Calculated properties

SevenNet-l3i5 (machine-learned potential) gives Nb2PtAl3 (P63/mmc) (remark: without LO-TO splitting) a highest optical phonon frequency at Γ of 548 cm-1.
HSE gives SrYAgSe3 (Cmcm) a calculated band gap of 2.24 eV.
MS-B86bl predicts that CrMoNi2Ti4 (P4/mmm) (remark: doubtful: the cells may be in different spin or electronic states, so their differences needn't come from the stated change) has a formation enthalpy of -0.22 eV atom⁻¹.
HSE gives FeNV3 (Cmcm) a formation enthalpy of -0.38 eV atom⁻¹.
MACE-MPA-0 (machine-learned potential) predicts that AsGeMgSb (C2) (ordered C2 structure with 67% unlike-atom pairs) has a volume per atom of 28.6 Å³/atom.
HISS predicts that Pd2PtZn6 (C2/m) (biaxially strained by -2.25% in the (001) plane) has a DOS within ~0.2 eV of EF of 0.205 states/eV per atom, a strain energy of 5.076 meV per atom and a half-trace of the in-plane stress tensor (compression negative) of -2.156 GPa.
GAM gives Ga2NiZr6 (P-62m) a DOS within ~0.2 eV of EF of 1.142 states/eV per atom.
GGA-PBEsol gives Cu2FePd8 (C2/m) ((001)-plane biaxial strain: +2%, cell clamped out of plane) a DOS within ~0.4 eV of EF of 1.042 states/eV per atom, a spin polarization near EF of -18.43 %, a max. atomic spin moment ms of 3.396 μ_B and a half-trace of the in-plane stress tensor (compression negative) of 7.776 GPa.
rev-vdW-DF2 predicts that Cl6GdIn (C2/c) has a max. atomic spin moment ms of 6.768 μ_B.
HSEsol gives AuNi5Pt4 (P4/mmm) a DOS within ~0.2 eV of EF of 0.336 states/eV per atom, a spin polarization near EF of -39.33 % and a max. atomic spin moment ms of 1.228 μ_B.
rVV10 predicts that C2H10N2O5 (P21212) (biaxially strained by +0.8% in the (100) plane) has a calculated Eg^dir of 3.324 eV.
rVV10 gives C10H9NO2 (P21) a volume per atom of 9.4 Å³/atom. Experiment gives it a volume of 9.85 Å³/atom (294 K, diffraction).
HSE06+D3 gives C3H20N4Se10 (Fmm2) (cell parameters taken from C3H20N4S10) a CBM effective mass of 0.84 m_0.
mBJ gives LaS2Tl (R-3m) a reciprocal of the direction-averaged inverse hole effective mass of 0.520 m_0.
GAM predicts that AlFe14Ge (Cmmm) (remark: doubtful: it includes the strain energy of another functional's geometry) has a formation enthalpy of -0.01 eV atom⁻¹.
HSE gives Be2Zn2STe3 (Pmm2) (at 0.5 GPa) a strong-absorption edge at α = 10 × 10⁴ cm⁻¹ of 3.788 eV, a R at 589 nm of 20.79 %, a refractive index at 589 nm of 2.676, an imaginary part of the refractive index at 589 nm of 0.000, a refractive index at 193 nm of 2.610 and an imaginary part of the refractive index at 193 nm of 2.782.
GGA-PBEsol predicts that Hf4MnPd3 (P4/mmm) has a volume per atom of 17.0 Å³/atom.
DSH predicts that KAg3ZnC6N6 (P312) has a calculated Eg^dir of 5.824 eV.
rVV10 predicts that Pb4S4SnTe (R3m) (remark: doubtful: it includes the strain energy of another functional's geometry) has a formation enthalpy of -0.59 eV atom⁻¹.
rVV10 gives C5H3I2N (Fmm2) a CBM effective mass of 0.85 m_0.
MACE-MPA-0+D3(BJ) (machine-learned potential) gives AlGaHgSe2Te2 (C2) a modulus of rigidity (Hill average) of 18.16 GPa, an isotropic Young's modulus in the Voigt–Reuss–Hill (VRH) scheme of 46.79 GPa, a Voigt-Reuss-Hill Poisson ratio ν_VRH of 0.288, a longitudinal sound speed in the polycrystalline material of 3.238 km s⁻¹, a transverse elastic wave velocity in the polycrystal of 1.766 km s⁻¹ and an elastic-constant Debye temperature TD of 191.0 K.
HSE gives Al4GeSnTe2 (I-4) a calculated band gap of 1.53 eV.
HSE gives Cd4Fe5Mn (P4/mmm) a calculated band gap of 0.00 eV.
WC predicts that Fe3Pd3Pt2 (P-4m2) (remark: doubtful: it includes the strain energy of another functional's geometry) has a formation enthalpy of -0.10 eV atom⁻¹.
OFR2 predicts that Cu2MgSe4Si (I-42m) has a formation enthalpy of -0.56 eV atom⁻¹.
PET-MAD-S 1.6 (machine-learned potential) predicts that B2PAs (I-42d) has a formation enthalpy of -0.29 eV atom⁻¹.
r2SCANh+SOC predicts that CH3SnNO (Pnma) has a calculated band gap of 5.85 eV.
HSE gives Al2MnV (P4/mmm) a DOS within ~0.2 eV of EF of 0.356 states/eV per atom, a spin polarization near EF of -44.78 % and a max. atomic spin moment ms of 3.779 μ_B.
r²SCAN gives V9O17 (P-1) (+1.5% biaxial strain in the (001) plane, other dimensions held) a spin polarization near EF of 99.88 % and a half-trace of the in-plane stress tensor (compression negative) of 7.044 GPa.
GGA-PBEsol gives Ga2HfZr (C2) a DOS within ~0.4 eV of EF of 0.598 states/eV per atom.
rVV10 predicts that CoC4N2H4Br2 (Cmmm) has a formation enthalpy of -0.22 eV atom⁻¹.
r²SCAN gives AlMg2Rh (P63/mmc) a volume per atom of 17.5 Å³/atom.